Cu15Ge4 (space group I-43d, No. 220) by DFT-PBEsol -> volume 12 Å³ per atom
LaCu2Sn2 (space group P4/nmm, No. 129) by DFT-r2SCAN -> volume 21 Å³ per atom; vs measured: volume = 20.94 Å³/atom (diffraction)